Computed values

Formula	Space group	System	Method	Remark	Result	lab value
MoP	P-6m2	-	revPBE	-	D(E) averaged from about 0.2 eV below to about 0.2 eV above E$_{F}$ 0.410 states/eV per atom; mean Fermi speed 5.971 10⁵ m/s	-
Pb$_{2}$MgTeO$_{6}$	Fm$\bar{3}$m, No. 225	-	LDA	doubtful: it includes the strain energy of another functional's geometry	formation energy from the elements -1.76 eV per atom	-
BiAgSeTe	R3m, No. 160	-1.2% (11$\bar{2}$0) biaxial strain	GGA-PBEsol	doubtful: the k-points may have missed a band edge, or a crossing of bands	effective mass of electrons 0.34 mₑ	-
Ir$_{3}$Fe$_{3}$AsP$_{2}$	Pm, No. 6	-	MACE-MPA-0 (machine-learned potential)	-	formation energy from the elements -0.24 eV per atom	-
InN	-	[11$\bar{2}$0], [0001] shear strain component = +0.75%	GGA-PBEsol	-	average nearest-neighbor distance 2.155 Å; shortest center-to-vertex distance in the In coordination polyhedron 2.155 Å; distance from indium to the furthest atom in its first coordination sphere 2.165 Å	-
InAl$_{2}$N$_{3}$	P$\bar{3}$m1, No. 164	-	GGA-PBEsol	-	Voigt–Reuss–Hill shear modulus 154.0 GPa; polycrystalline Young's modulus (Hill) 377.3 GPa; C11 459.4 GPa; C12 133.5 GPa; C13 85.48 GPa	-
Co$_{6}$MoZr	Pmm2, No. 25	-	GGA-PBE	-	formation energy from the elements -0.08 eV per atom	-
AlGa$_{2}$As$_{3}$	I$\bar{4}$m2, No. 119	-	HSE06@PBE	-	calculated minimum direct band gap 1.638 eV	-
cubic TiCaO$_{3}$	Pm$\bar{3}$m, No. 221	-	revTPSS	-	volume per atom 11.7 Å3/atom	TiCaO3 (Pnma): volume 11.18 Å³/atom (diffraction)
NiPdSi	P$\bar{6}$2m, No. 189	+2% biaxial strain in (11$\bar{2}$0), no Poisson relaxation	GGA-PBE	-	average nearest-neighbor distance 2.395 Å; shortest center-to-vertex distance in the Si coordination polyhedron 2.343 Å; distance from silicon to the furthest atom in its first coordination sphere 2.622 Å	-
In$_{6}$MoTa	P4/mmm, No. 123	+1.5% (100) biaxial strain	SevenNet-l3i5 (machine-learned potential)	-	strain energy 0.862 meV/atom; average in-plane normal stress (+ tensile, − compressive) 0.359 GPa	-
ZnHgCd$_{2}$Te$_{4}$	P3m1, No. 156	P3m1 ordered phase, 40% dissimilar pairs	HSE06@PBE	-	calculated E$_{gap}$ 0.87 eV	-